Calculated properties

| compound | symmetry | system | experimental value | functional | result |
|---|---|---|---|---|---|
| hexagonal ordered AlSe$_{0.5}$S$_{0.5}$ | P-6m2 | Fe at the Al position (Fe$_\text{Al}$) (next to 1 Al and 3 S), 1 out of 16 | - | PBE+D3(BJ) | unit-cell parameter a 3.655 Å; lattice constant c 15.73 Å; mean dopant–neighbour distance over the 4 closest atoms 2.317 Å; per-atom volume change ΔV/V$_{0}$ -0.754 % |
| (001) tetragonal CsSeO$_{4}$ surface | I4$_{1}$/amd | t$_{film}$ = 14.6 Å | - | DFT-r2SCAN | D(E) averaged from about 0.2 eV below to about 0.2 eV above E$_{F}$ 1.371 states/eV per atom |
| WMoTe4 | Cm | - | - | r²SCAN+rVV10 | average layer-to-layer distance 7.128 Å |
| H2P2ZrO6 | P-3m1 | sheet, 2 layers | - | DFT (LDA) | VBM depth below vacuum 6.7 eV |
| tetragonal AlGe$_{2}$TaO$_{8}$ | I-4m2 | - | - | SevenNet-0 (machine-learned potential) | volume per atom 11 Å3/atom |
| fcc In | - | - | In (distorted ccp, I4/mmm): density 7.31 g/cm³ | DFT (LDA) | unit-cell parameter a 4.606 Å; ρ 7.806 g/cm^3; nearest-neighbor distance averaged over all atoms 3.257 Å; shortest interatomic distance 3.257 Å |
| tetragonal AlSb | I-4m2 | - | AlSb (F-43m): volume 28.86 Å³/atom (diffraction) | r²SCAN+D3(BJ) | volume per atom 29 Å3/atom |
| Mn2Co3Ni3 | P-4m2 | Cu substituting for Ni (next to 4 Co, 4 Mn and 4 Ni), 16.7% Cu | - | PW91 | D(E) averaged from about 0.4 eV below to about 0.4 eV above E$_{F}$ 1.301 states/eV per atom; spin polarization around the Fermi energy 5.47 %; total spin moment per cell 20.16 μ_B; maximum local spin moment 2.944 μ_B |